Computed values

With DFT (r2SCAN), we obtain for ZrIrAl (Amm2, No. 38) a volume of 16.9 Å³ per atom.
With r2SCAN+rVV10, we obtain for Ra5Po4S (Immm, No. 71) a volume of 46.6 Å³ per atom.
Calculations on K4YNp3O12 (Im-3m, No. 229) with DFT (r2SCAN) yield a volume of 15.5 Å³ per atom.
With DFT (r2SCAN), we obtain for LiCu3MnS4 (P-43m, No. 215) a volume of 17.8 Å³ per atom.
With DFT (r2SCAN), we obtain for Ba2HgCrO6 (P-1, No. 2) a volume of 18.4 Å³ per atom.
In the lab, K3VMo3O13·2H2O (C2/m) shows a volume of 13.09 Å³/atom (293 K, diffraction). Calculations on K3VMo3O13·2H2O (C2/m, No. 12) with DFT (r2SCAN) yield a volume of 13.1 Å³ per atom.
Calculations on RbAgF4 (I4/mcm) with DFT (r2SCAN) yield a volume of 18.3 Å³ per atom.
With DFT (r2SCAN), we obtain for SrPdIn3 (I4mm, No. 107) a volume of 25.7 Å³ per atom.